Benchmark for GdNi4Si (Cmmm)

Net moment
- calculated, PBEsol: 1.179 μB/atom
- calculated, PBEsol+SOC: 1.171 μB/atom
- calculated, r²SCAN: 1.183 μB/atom
- calculated, HSE06: 1.062 μB/atom
- lab: 1.2 μB (saturation moment per atom, powder, 5 K, magnetisation in 50 kOe)